{"compound": "TiSiN₂O", "space_group": "Cc", "method": "GGA-PBEsol", "lowest optical phonon frequency at Γ (imaginary shown as negative) [cm⁻¹]": 142.8}
{"compound": "LaLuF₆", "space_group": "P2/m", "system": "+1.6% uniaxial deformation along [010]", "method": "HSE06@PBE", "remark": "doubtful: the result may have an error that comes from the set-up or the analysis", "calculated energy band gap [eV]": 11.05}
{"compound": "Fe₃CoMn₃", "space_group": "Cm", "system": "-1% equibiaxial strain in (100)", "method": "GGA-PBEsol", "remark": "doubtful", "longest Mn–X distance (X = first-shell neighbor) [Å]": 2.448, "εzz (z normal to the (100) plane) [%]": 1.001}
{"compound": "CoAg₂", "space_group": "P-3m1", "method": "PBE+D2", "remark": "not the ground state; doubtful: it includes the strain energy of another functional's geometry", "ΔEf [eV per atom]": 0.37}
{"compound": "Bi₂CrIrO₆", "space_group": "P4mm", "method": "SevenNet-0 (machine-learned potential)", "volume per atom [Å3/atom]": 13.0}
{"compound": "CePtSi2", "space_group": "Cmcm", "system": "+1% biaxial strain in the (100) plane, other dimensions held", "method": "GGA-PBE", "DOS within ~0.2 eV of EF [states/eV per atom]": 1.532, "spin polarization near the Fermi level [%]": 60.24, "maximum site-projected spin moment [μB]": 0.404, "strain energy [meV atom⁻¹]": 3.458, "average in-plane normal stress (+ tensile, − compressive) [GPa]": 2.833, "experimental value": "CePtSi2 (Cmcm): ordered moment 0.45 μB (for Ce, averaged over a spin-density wave, at 0.3 K, by neutron diffraction, on a polycrystal)"}
{"compound": "Co4GeSi3", "space_group": "R3", "system": "+1.5% biaxial strain in the (0001) plane, other dimensions held", "method": "SevenNet-0 (machine-learned potential)", "strain energy [meV atom⁻¹]": 6.534, "average in-plane normal stress (+ tensile, − compressive) [GPa]": 5.981}
{"compound": "TaNbV2O8", "space_group": "P-1", "system": "spins alternating (001) planes", "method": "GGA-PBE", "D_calc [g/cm3]": 6.208, "mean NN distance [Å]": 1.996}
{"compound": "Rb₂PdC₂", "space_group": "P-3m1", "method": "r²SCAN", "calculated energy band gap [eV]": 1.69, "experimental value": "optical gap 2.77 eV (at the absorption edge's inflection point, at an unstated temperature, by diffuse reflectance, on a powder)"}
{"compound": "RbCaBr₂I", "space_group": "Pmma", "system": "+1.2% uniaxial deformation along [001]", "method": "GGA-PBE", "average electron effective mass [mₑ]": 0.36}
{"compound": "Fe₃Ni₂", "space_group": "P4/mmm", "system": "-2% equibiaxial strain in (001)", "method": "EAM (force field)", "remark": "doubtful: it relaxed to a cell whose proportions differ from the given one's by over 8%", "strain energy [meV atom⁻¹]": 3.305, "average in-plane normal stress (+ tensile, − compressive) [GPa]": -2.754}
{"compound": "ScBN2", "space_group": "Pmmn", "method": "rev-vdW-DF2", "D_calc [g/cm3]": 3.628, "mean NN distance [Å]": 1.661, "a [Å]": 2.832, "lattice parameter b [Å]": 4.711, "lattice constant c [Å]": 5.748, "mean bond length between the Sc site and its 3 nearest neighbours [Å]": 2.062}
{"compound": "AgCuCl₂", "space_group": "P3m1", "system": "lattice parameters set to AgCuBr₂ values", "method": "PBE0+D3(BJ)-ATM", "calculated energy band gap [eV]": 2.78}
{"compound": "hexagonal yttrium orthoaluminate", "space_group": "P6₃/mmc", "system": "+1.5% equibiaxial strain in (11-20)", "method": "PBE0@PBE", "calculated minimum direct band gap [eV]": 6.195}
{"compound": "Sn₂Si₃C₄Ge", "space_group": "R3m", "method": "LDA", "volume per atom [Å3/atom]": 13.9}
{"compound": "ordered Si₀.₅Ge₀.₅", "space_group": "Ama2", "system": "under +4.5% shear between [001] and [010]", "method": "MACE-MPA-0 (machine-learned potential)", "strain energy [meV atom⁻¹]": 7.946, "τ_shear [GPa]": 2.595}